Calculated properties

Cd3Zn2S2Se3 (space group Cm), As substituting for Se (next to 1 Cd and 3 Zn), 1 in 9
functional: r²SCAN+D3(BJ)
remark: doubtful: the moment doesn't fit the electron count, so bands are partly filled on this k-mesh
net spin magnetic moment per cell: 0.547 μ_B
largest local magnetic moment (spin contribution): 0.112 μ_B

ScZn3InO6 (space group R3m), neutral Zn vacancy (site 3 of 3), 33-atom cell, from the pure elements
functional: DFT-PBEsol
remark: doubtful: the cell, or its vacuum, may be too small for this result
formation energy: 4.9 eV

cesium hexachloroselenate (110) surface (space group Fm-3m, No. 225), thickness t = 14.5 Å
functional: DFT-PBEsol
CBM depth below vacuum: 4.1 eV

Ir4ScTi2V2Y (space group C222, No. 21)
functional: MACE-MPA-0 (machine-learned potential)
remark: doubtful: it relaxed to a cell whose proportions differ from the given one's by over 8%
ΔEf: -0.6 eV per atom

intermetallic NbPt2 (110) surface (space group Immm, No. 71), thickness t = 4.6 Å
functional: DFT-PBEsol
vacuum work function: 4.8 eV

Sc3SiSe2 (space group C2/c)
functional: hybrid DFT (HSE06)
DOS within ~0.4 eV of EF: 0.261 states/eV per atom

ordered Cd0.8Hg0.2O (100) surface (space group C2/m, No. 12), thickness t = 19.3 Å
functional: hybrid DFT (HSE06)
remark: doubtful
calculated bandgap energy: 0.4 eV

PdGaO2 (palladium gallium oxide) (space group P63/mmc, No. 194), V_Pd^0 defect, 32-atom supercell, referenced to the pure elements
functional: DFT (r2SCAN)
formation energy: 1.8 eV

ordered GaP0.25As0.75 (space group Amm2, No. 38), V_P^0 defect, 32-atom supercell
functional: HSE03
calculated maximum gap around the Fermi energy: 0.450 eV
calculated energy gap between occupied and unoccupied states: 0.000 eV
observed: GaP0.25As0.75 (alloy, F-43m): band gap = 1.72 eV (film, photoluminescence)

Bi2Cu2O4Te2Y (space group I4/mmm, No. 139)
functional: r²SCAN+D3(BJ)
a: 3.890 Å
cell parameter along the c axis: 26.12 Å

Pb2SSe4Sn4Te (space group Cmmm, No. 65)
functional: DFT (r2SCAN)
volume per atom: 29 A^3/atom

Ta10BiSb (tantalum bismuth antimonide) (space group C2/m, No. 12)
functional: SevenNet-l3i5 (machine-learned potential)
remark: doubtful: it relaxed to a cell whose proportions differ from the given one's by over 8%
ΔEf: 0.1 eV per atom

Y10Ga3As3 (space group P-62m), neutral Ga-on-Y antisite (8-fold site), 32-atom cell
functional: r²SCAN+D3(BJ)
DOS within ~0.4 eV of EF: 0.587 states/eV per atom

Mg2LaPrPt2In6 (space group Pmm2)
functional: MVS
calculated bandgap energy: 0.0 eV

Nb2AuC (niobium gold carbide) (space group R-3m, No. 166), V_Au^0 defect, 28-atom supercell
functional: HISS
DOS within ~0.4 eV of EF: 0.420 states/eV per atom

Ca2Ni3GaSi4 (calcium nickel gallium silicide) (space group C222, No. 21), Pd_Ni defect (4-fold site), sublattice concentration 1/9
functional: mBEEF
remark: doubtful: it includes the strain energy of another functional's geometry
energy of substitution: -0.8 eV